Calculated properties

Ba$_3$SnTi$_2$O$_9$ (space group #123), at 15 GPa
functional: HSE06
calculated smallest direct gap: 3.458 eV

ordered HgSe$_{0.25}$Te$_{0.75}$ (space group #160), -4.5% biaxial strain in the (0001) plane, other dimensions held
functional: Stillinger-Weber (force field)
energy relative to the unstrained cell: 42.83 meV/atom
mean in-plane stress, positive in tension: -4.910 GPa

ZnMnS$_2$ (space group #8)
functional: PET-OMat-S (machine-learned potential)
volume: 21 Å³/atom

BaPbHf2O6 (space group P4/mmm), -1.6% biaxial strain in the (001) plane
functional: GGA-PBEsol
volume: 14 Å³/atom

Zn$_2$GeSiN$_4$ (space group #7), +3% biaxial strain in the (010) plane, other dimensions held
functional: GGA-PBEsol
mean distance to the nearest neighbour: 1.864 Å
shortest distance from Zn to its first shell of neighbours: 2.069 Å
longest distance from Zn to its first shell of neighbours: 2.112 Å

half-Heusler ScPdSb (space group #216)
functional: HSEsol
calculated band gap: 0.5 eV
expt.: band gap = 0.23 eV

TiVCl6 (space group P-31m)
functional: PBE+D3(BJ)
energy of formation: -1.5 eV/atom

VTaSi$_4$ (space group #12)
functional: AM05
remark: doubtful: the average over energy may be far from the value at the Fermi level itself, and can even change the other way
density of states within about 0.2 eV of the Fermi level: 0.336 states/eV per atom

CoCu (space group #187)
functional: EAM (force field)
shear modulus (Hill average): 60.97 GPa
Young's modulus (Hill average): 159.9 GPa
elastic constant C11: 236.2 GPa
elastic constant C12: 120.5 GPa
elastic constant C13: 71.93 GPa
elastic constant C33: 267.9 GPa

InGaAlP3 (space group P3m1), +2% biaxial strain in the (0001) plane, other dimensions held
functional: GFN1-xTB (tight binding)
energy relative to the unstrained cell: 8.851 meV/atom
mean in-plane stress, positive in tension: 2.961 GPa

In$_3$GaSe$_2$S$_2$ (space group #160), +0.8% biaxial strain in the (0001) plane
functional: r2SCAN+D3(BJ)
volume: 27 Å³/atom

Tl2VCS (space group P-6m2)
functional: HSEsol
largest spin moment on one atom: 1.163 μB

ordered Mg$_{0.5}$Zn$_{0.5}$O (space group #46)
functional: GGA-PBEsol
energy of formation: -2.1 eV/atom

YInN$_2$ (space group #123)
functional: PET-OMAD-S (machine-learned potential)
volume: 14 Å³/atom

LaScAl$_2$O$_6$ (space group #146)
functional: MACE-MPA-0+D3(BJ) (machine-learned potential)
shear modulus (Hill average): 108.2 GPa
Young's modulus (Hill average): 271.8 GPa
elastic constant C11: 371.4 GPa
elastic constant C12: 135.8 GPa
elastic constant C13: 90.92 GPa
elastic constant C33: 305.4 GPa

PbCdSSe (space group #25)
functional: r²SCAN
remark: doubtful
hole mass (harmonic mean over directions): 0.733 m_e

MnGeO$_4$ (space group #65)
functional: MACE-MPA-0 (machine-learned potential)
remark: not the ground state
volume: 10 Å³/atom

BSbO$_4$ (space group #141)
functional: LDA
calculated smallest direct gap: 1.792 eV

Li$_4$ZrS$_3$O (space group #36), +0.8% uniaxial strain along [100]
functional: GGA-PBE
lattice constant a: 9.854 Å
lattice constant b: 8.802 Å
lattice constant c: 7.390 Å
density: 2.396 g/cm³
mean distance to the nearest neighbour: 2.165 Å
shortest distance from O to its first shell of neighbours: 1.967 Å

TaSiC$_2$ (space group #186)
functional: PET-OMAD-S (machine-learned potential)
energy of formation: 0.1 eV/atom

CuInSn$_2$P$_4$ (space group #82), -1.2% uniaxial strain along [001]
functional: GGA-PBEsol
lattice constant a: 5.718 Å
lattice constant c: 11.25 Å
density: 4.873 g/cm³
mean distance to the nearest neighbour: 2.370 Å
shortest distance from P to its first shell of neighbours: 2.272 Å
longest distance from P to its first shell of neighbours: 2.543 Å

Au6SnSb (space group Pmm2)
functional: LDA
remark: doubtful: it includes the strain energy of another functional's geometry
energy of formation: 0.0 eV/atom

27R-SiC (space group R3m), +3% biaxial strain in the (0001) plane
functional: GGA-PBEsol
hole mass (harmonic mean over directions): 0.520 m_e
energy relative to the unstrained cell: 32.32 meV/atom
mean in-plane stress, positive in tension: 15.79 GPa
expt.: unstrained SiC (α, hexagonal, P63mc): hole mass = 1 m_e

HfOS (space group #198)
functional: PBE0@PBE
calculated band gap: 4.8 eV